Calculations on Mo2SeS3 [P3m1, #156] (-0.8% biaxial strain in the (0001) plane) with LDA yield a calculated smallest valence-to-conduction band gap at the same k-point of 1.426 eV. Calculations on TiPtSi [F-43m, #216] (on the lattice of TiNiSi) with HSE06 yield a calculated smallest valence-to-conduction band gap at the same k-point of 2.774 eV. With HSE06@PBE, we obtain for MgZn5S6 [Cm, #8] (+1% uniaxial strain along [001]) a calculated smallest valence-to-conduction band gap at the same k-point of 3.288 eV. With PBEsol, we obtain for Ba2HfZrO6 [P4/mmm, #123] (-2.4% biaxial strain in the (110) plane) a calculated smallest valence-to-conduction band gap at the same k-point of 3.290 eV. With HSE06, we obtain for Li3BaGaTe4 [P-43m, #215] a calculated smallest valence-to-conduction band gap at the same k-point of 2.139 eV. With PBE, we obtain for Na2TaNbO6 [R3, #146] (+1% uniaxial strain along [0001], other dimensions held) a calculated smallest valence-to-conduction band gap at the same k-point of 2.752 eV. When unstrained GaN (wurtzite, P63mc) is measured, the band gap is 3.4 eV (at Γ). With PBE0@PBE, we obtain for wurtzite GaN [P63mc, #186] (+2% uniaxial strain along [1-100]) a calculated smallest valence-to-conduction band gap at the same k-point of 3.730 eV. With PBEsol, we obtain for ZrSiC2 [P3m1, #156] a calculated smallest valence-to-conduction band gap at the same k-point of 0.657 eV. With r2SCAN, we obtain for Se3MoO12 [P4, #75] a calculated smallest valence-to-conduction band gap at the same k-point of 0.418 eV. With r2SCAN+SOC, we obtain for AlBNAs [P-6m2, #187] a calculated smallest valence-to-conduction band gap at the same k-point of 1.073 eV. Measurements on BaZrO3 (cubic perovskite, Pm-3m) find a smallest direct gap of 4.86 eV (UV-visible transmittance). Calculations on BaZrO3 [P63/mmc, #194] with PBE yield a calculated smallest valence-to-conduction band gap at the same k-point of 2.884 eV. Calculations on MgCd2ZnS4 [P3m1, #156] with PBE0 yield a calculated smallest valence-to-conduction band gap at the same k-point of 3.405 eV. With LDA, we obtain for SnGeSSe [P21/m] a calculated smallest valence-to-conduction band gap at the same k-point of 0.815 eV. When Ga0.25Al0.75As (alloy, F-43m) is measured, the smallest direct gap is 2.42 eV (300 K, Schottky barrier photoresponse). With LDA, we obtain for GaAl3As4 [Cc, #9] a calculated smallest valence-to-conduction band gap at the same k-point of 1.245 eV. Calculations on MgLa2TiO6 [R-3, #148] with PBE yield a calculated smallest valence-to-conduction band gap at the same k-point of 3.267 eV. With HSE06@PBE, we obtain for Ge3Si3N8 [Cc, #9] (+1% biaxial strain in the (001) plane) a calculated smallest valence-to-conduction band gap at the same k-point of 4.621 eV.